DFT results

ZnGa3Al12 intermetallic (No. 123), neutral N at an interstitial site (N(i)), 32-atom cell, chemical potentials of the pure elements | r²SCAN | E_f: -0.53 eV
AlB2-type zirconium diboride (10-11) surface, 12.9 Å thin film | HSE | work function: 4.13 eV [expt.: ZrB2 (P6/mmm): work function = 3.67 eV (extrapolated to 0 K; increases linearly with temperature, thermionic emission)]
Ti5Pt5Ge2Si3 (No. 44), Hf substituting for Ti (HfTi) (site 1 of 3), doped with 20% hafnium | evGW0@r²SCAN | computed largest E_g near the Fermi energy: 1.555 eV | computed E_LUMO − E_HOMO: 1.555 eV
CsIO3 (Pmn21) | r²SCAN-L | computed largest E_g near the Fermi energy: 3.400 eV | computed E_LUMO − E_HOMO: 3.400 eV [expt.: CsIO3 (R3m): band gap = 4.2 eV (powder)]
NbTa6W2 intermetallic (No. 71) | GGA-PBEsol | V/N: 17.2 A^3/atom
silicon disulfide (SiS2) (No. 14) | HSE06+D3(BJ) | hole eff. mass (directional harmonic avg.): 1.427 m0
Pd5Au4Ag2 intermetallic (No. 2), (010)-oriented surface, 9.6 Å thin film | GGA-PBEsol | work function: 5.11 eV
Ta6OsRu intermetallic (No. 12) | HSE | V/N: 16.7 A^3/atom